DFT results

When titanium disilicide (Fm-3m, #225) is calculated with LDA, the volume is 16.5 Å³ per atom. Experiment gives TiSi2 (Fddd) a volume of 14.14 Å³/atom (diffraction).
We ran GGA-PBEsol on NaZnP (F-43m, #216) and found that its volume is 18.5 Å³ per atom.